First-principles data

La$_{2}$NiP$_{2}$ (space group I4/mmm, No. 139) was studied in HSE12s (remark: without LO-TO splitting), where its highest Γ-point phonon frequency equals 389 cm-1. Within AM05, Ir$_{3}$SnPb$_{2}$ (space group R32, No. 155) is found to have an atomic volume of 20 Å3/atom. Within HSE06, ordered Hg$_{0.5}$Mg$_{0.5}$Se (space group Pmc2$_{1}$, No. 26) (ε$_{biax}$ = +1.2% in the (001) plane) is found to have a softest optical mode frequency at q = 0 (negative if unstable) of 24.25 cm-1. CoPt$_{2}$NiSi$_{2}$ (space group R3m, No. 160) was studied in HSE06, where its average DOS within approximately ±0.2 eV of the Fermi level equals 0.208 states/eV per atom, its isotropic shear modulus μ (Hill approximation) equals 74.76 GPa, its E$_{Hill}$ equals 200.5 GPa, its C11 equals 338.6 GPa, its C12 equals 183.6 GPa and its C13 equals 176.2 GPa. Within r2SCAN, rutile GeO$_{2}$ (space group P4$_{2}$/mnm, No. 136) (+1% strain applied along the [110] axis) is found to have an a-axis lattice constant of 4.436 Å, a lattice parameter c of 2.861 Å, a theoretical density of 6.175 g cm⁻³, a ⟨d$_{NN}$⟩ of 1.876 Å, a minimum distance from Ge to its nearest neighbors of 1.873 Å and a maximum first-shell Ge–neighbour separation r$_{max}$ of 1.931 Å. In the lab, unstrained GeO2 (P42/mnm) shows a = 4.396 Å (298 K, X-ray powder diffraction). In the lab, unstrained GeO2 (rutile, P42/mnm) shows a density of 6.2777 g/cm³ (298 K, X-ray density). Within vdW-DF3-opt2, MgCdPd$_{3}$Si (space group R3m, No. 160) (-0.8% strain applied along the [1-100] axis) is found to have an atomic volume of 16 Å3/atom. ordered CsCd$_{0.5}$Zn$_{0.5}$P (space group P-6m2, No. 187) was studied in TASK, where its orientationally averaged effective hole mass (harmonic average) equals 0.218 mₑ. Sr2CrSbO6 (space group C2/m) was studied in HISS, where its atomic volume equals 12 Å3/atom. CsRbPbBrI$_{3}$ (space group Imm2, No. 44) was studied in PET-MAD-S 1.6 (machine-learned potential), where its highest Γ-point phonon frequency of the simulation cell equals 109.5 cm-1. Within r²SCAN+D3(BJ), Ag$_{2}$BiGaTe$_{4}$ (space group I-4, No. 82) is found to have a direction-averaged optical dielectric constant of 10.62 and a directionally averaged long-wavelength refractive index of 3.259. Within r2SCAN, SnO2 (space group Ibam) is found to have a theoretical density of 4.899 g cm⁻³, a ⟨d$_{NN}$⟩ of 1.962 Å, an a-axis lattice constant of 4.009 Å, a unit-cell edge length b of 13.72 Å, a lattice parameter c of 11.14 Å and an average distance from the Sn site to its 4 nearest neighbors of 1.979 Å. In the lab, SnO2 (tetragonal, P42/mnm) shows a density of 6950 kg/m³, or 6.95 g/cm³ (293 K). AgV$_{4}$GaC$_{2}$ (space group P-6m2, No. 187) was studied in N12, where its average DOS within approximately ±0.2 eV of the Fermi level equals 0.525 states/eV per atom. ZnAlAsTe (space group R3m, No. 160) was studied in OFR2, where its m$_{e}$* equals 0.12 mₑ. Ir2AuZn3 (space group P4/mmm) was studied in PBEsol, where its theoretical density equals 15.42 g cm⁻³, its ⟨d$_{NN}$⟩ equals 2.600 Å, its a-axis lattice constant equals 3.080 Å, its lattice parameter c equals 8.826 Å and its average distance from the Ir site to its 12 nearest neighbors equals 2.732 Å. ordered Cd$_{2}$Sn$_{0.5}$Ge$_{0.5}$O$_{4}$ (space group C2/m, No. 12) (ε$_{biax}$ = +1% in the (010) plane) was studied in MACE-MPA-0 (machine-learned potential), where its E$_{strain}$ equals 1.645 meV/atom and its average in-plane stress (tensile positive) equals 1.897 GPa. Within PBEsol, VNi$_{5}$ (space group F-43m, No. 216) is found to have a formation energy per atom of 0.0 eV per atom.